Cr2MnS4 (space group C2/m) by MACE-MPA-0 (machine-learned potential) => mean atomic volume 17.9 Å³ per atom [expt.: Cr2MnS4 (Fd-3m): volume 18.45 Å³/atom (diffraction)]
CuMnO2 (space group P-1) by LAK => average electron effective mass 1.09 mₑ
GeSbScSe2Te2 (space group I-4m2), [001] axis strained uniaxially by +2.4% by r2SCAN meta-GGA (remark: doubtful) => N(E) within ~0.2 eV of E_F 0.126 states/eV per atom
C16 NiZr2, +1.5% (100) biaxial strain by DFT (PBEsol) => mean atomic volume 17.9 Å³ per atom [expt.: unstrained NiZr2 (I4/mcm): volume 18.32 Å³/atom (diffraction)]